Simulation summary

Pd<sub>7</sub>Au in Fm-3m
functional: PET-MAD-S 1.6 (machine-learned potential)
bulk modulus: 161 GPa

FeGaI<sub>6</sub> in Cm
functional: PBEsol0
theoretical band gap: 2.8 eV

ordered In<sub>2</sub>Se<sub>0.5</sub>S<sub>0.5</sub> in Amm2, +1.5% isotropic strain within the (001) plane
functional: PBEsol
volume: 25 Å³ per atom

C6H9N3S2 in P21, at 0.5 GPa
functional: rVV10
hole mass (harmonic mean over directions): 4.547 m_e

Cs2RhF5 in P4/mmm
functional: SevenNet-0 (machine-learned potential)
volume: 23 Å³ per atom

beta-tin in I4<sub>1</sub>/amd, [110]–[001] shear strain: +4.5%
functional: GFN1-xTB (tight binding)
energy relative to the unstrained cell: -1.265 meV/atom
shear stress: -0.529 GPa

NbSe<sub>3</sub> (niobium triselenide) in P2<sub>1</sub>/m
functional: rev-vdW-DF2
energy of formation: -0.7 eV per atom

BaRu<sub>3</sub>Cu<sub>2</sub> in P6/mmm
functional: PBEsol+SOC
density of states within about 0.2 eV of the Fermi level: 1.193 states/eV per atom

Zn<sub>2</sub>Mg<sub>3</sub>S<sub>4</sub>Se in R3m
functional: PBEsol
energy of formation: -1.1 eV per atom

UBC in Cmcm
functional: r2SCAN
longest distance from B to its first shell of neighbours: 1.575 Å

YCrCo6 in P4/mmm
functional: PBEsol
remark: doubtful
energy of formation: 0.1 eV per atom

PdCu in R-3m
functional: WC
theoretical band gap: 0.0 eV
expt.: PdCu (Pm-3m): band gap 0 eV (metallic, no gap)

VWB<sub>2</sub> in Amm2
functional: TM
energy of formation: -0.7 eV per atom

Ba2Ni3Sb2O2 in I4/mmm
functional: PBEsol
density of states within about 0.2 eV of the Fermi level: 0.653 states/eV per atom
spin polarisation near the Fermi level: -16.51 %

C<sub>4</sub>H<sub>7</sub>BrINTe<sub>2</sub> in Cc, ε_[001] = +1%, uniaxial
functional: PBEsol
hole mass (harmonic mean over directions): 2.378 m_e
energy relative to the unstrained cell: 0.063 meV/atom
uniaxial stress, positive in tension: 0.118 GPa

La<sub>2</sub>NiHgO<sub>6</sub> in R-3
functional: r2SCAN
volume: 13 Å³ per atom

ZrIr6Al in P4/mmm, +2% uniaxial strain along [001]
functional: PBEsol
theoretical band gap: 0.0 eV

HMnOI in Cmc2<sub>1</sub>
functional: SevenNet-l3i5 (machine-learned potential)
shear modulus (Hill average): 15.49 GPa
Young's modulus (Hill average): 38.89 GPa
highest zone-centre vibration of the computed cell: 3448 cm⁻¹
Poisson's ratio (Hill average): 0.255
longitudinal speed of sound in a polycrystal: 3.159 km/s
transverse speed of sound in a polycrystal: 1.810 km/s

Sc<sub>2</sub>Mn<sub>4</sub>SiGeC<sub>2</sub> in Amm2
functional: r2SCAN
lattice constant a: 6.979 Å
lattice constant b: 3.539 Å
lattice constant c: 10.59 Å
density: 5.517 g/cm³
mean distance to the nearest neighbour: 2.054 Å
shortest distance from C to its first shell of neighbours: 1.797 Å

Sr2Pt3LiSb4 in P-4m2
functional: MS1
theoretical band gap: 0.0 eV

V<sub>2</sub>S<sub>3</sub> (vanadium(III) sulfide) in R-3c
functional: r2SCAN
density of states within about 0.2 eV of the Fermi level: 0.508 states/eV per atom

GaAl<sub>4</sub>P<sub>2</sub>As<sub>3</sub> in I-4m2
functional: MACE-MPA-0 (machine-learned potential)
shear modulus (Hill average): 38.24 GPa
Young's modulus (Hill average): 99.89 GPa
elastic constant C11: 145.8 GPa
elastic constant C12: 43.67 GPa
elastic constant C13: 70.16 GPa
elastic constant C33: 113.2 GPa

UPt<sub>2</sub>Sn in P6<sub>3</sub>/mmc
functional: BEEF-vdW
remark: doubtful
volume: 23 Å³ per atom

chalcopyrite zinc germanium arsenide in I-42d, at 0.5 gigapascals
functional: LDA
volume: 22 Å³ per atom
expt.: ZnGeAs2 (I-42d) at ambient pressure: volume 22.40 Å³/atom (diffraction)